Simulation summary

According to MACE-MPA-0 (machine-learned potential), TaPt2 (space group Cmcm) (-1.5% uniaxial strain along [100]) has a V/N of 16 Å³ per atom. In experiments on unstrained TaPt2 (Cmcm), the volume is 15.90 Å³/atom (diffraction). According to r²SCAN, V3HfCN3 (space group I4mm, #107) has a formation enthalpy of -1.1 eV atom⁻¹.